First-principles data

| compound | symmetry | system | method | remark | result | experiment |
|---|---|---|---|---|---|---|
| zinc-blende GaAs | F-43m | +2.25% shear strain between [001] and [110] | AM05 | without LO-TO splitting | highest Γ-point phonon frequency 269 cm^-1 | unstrained GaAs (F-43m): highest zone-centre phonon 268.2 cm⁻¹ (far-infrared ellipsometry) |
| TaRu2In | Fm-3m | on the lattice of TaRu2Al | revTPSS | - | electronic density of states near the Fermi level (within about 0.2 eV) 0.088 states/eV per atom | - |